First-principles data

We ran Meep, on r2SCAN on cubic ScY3O (space group Pm-3m) and found that its wire-grid extinction ratio at 248 nm is 13.2 dB and its wire-grid transmittance at 248 nm is 39 %.

When beta-cristobalite SiO2 (space group Fd-3m) is calculated with r²SCAN, the formation energy is -3.0 eV per atom. Measurements on it find a formation enthalpy of -216.1 kcal/mol (β-cristobalite, 298 K).

We ran DD-r2SCANH with spin-orbit coupling on trigonal Tl4As2O7 (space group P-3m1) and found that its theoretical band gap is 3.8 eV.

When orthorhombic HgCuTeI (space group Pmma) is calculated with an optimally tuned hybrid (PBE-based), the tuned share of exact exchange at short range is 39.3 % and the spread of the Wannier function that it's tuned on is 3.07 Å².

When monoclinic K3SbO4 (space group P2/c) is calculated with r2SCAN+rVV10, the net magnetic moment is 0.0 μB per atom.

When tetragonal ZrPbO4 (space group I41/a) is calculated with r2SCAN+rVV10, the theoretical least direct gap is 2.07 eV.

When tetragonal V4CaO9 (space group P4/n) is calculated with r2SCAN+U, the volume is 12 Å³ per atom. In the lab, it shows a volume of 12.42 Å³/atom (diffraction).

We ran r²SCAN on monoclinic AlSi3C3N (space group Pm) and found that its net magnetic moment is 0.0 μB per atom.

We ran r²SCAN on the (10-1) surface of Sc5O7 (space group C2/m) and found that its surface energy is 1.0 J/m².

We ran HSE06 on tetragonal Zr2HfSb4 (space group I-42d) and found that its theoretical band gap is 0.0 eV.

We ran r²SCAN on ScHfSb (space group I4/mmm) and found that its spin polarisation of the current, negative for the minority spin is 0.00 %, its lowest plasma frequency of any direction is 2.83 eV, its highest plasma frequency of any direction is 3.72 eV, its resistivity times mean free path is 15.0 10⁻¹⁶ Ω m², its resistivity times mean free path, along the best axis is 13.2 10⁻¹⁶ Ω m² and its resistivity times mean free path, along the worst axis is 20.8 10⁻¹⁶ Ω m².

We ran r2SCAN+rVV10 on LiAlTe2 (space group I-42d) and found that its theoretical band gap is 2.7 eV.

We ran HSE06 on AgMg2InS4 (space group Cm) and found that its theoretical least direct gap is 1.74 eV, its density is 3.50 g/cm³ and its energy above competing phases is 32 meV/atom.

When monoclinic NiMgLa2O6 (space group C2/m) is calculated with r2SCAN+U+rVV10, the net magnetic moment is 0.0 μB per atom.

When a rhombohedral Gd6TeO12(0001) slab (space group R-3) is calculated with r²SCAN, the surface energy is 0.9 J/m².

We ran r2SCAN+rVV10 on tetragonal SnIn2Te (space group I-42d) and found that its greatest mass of either carrier in any direction is 0.497 mₑ.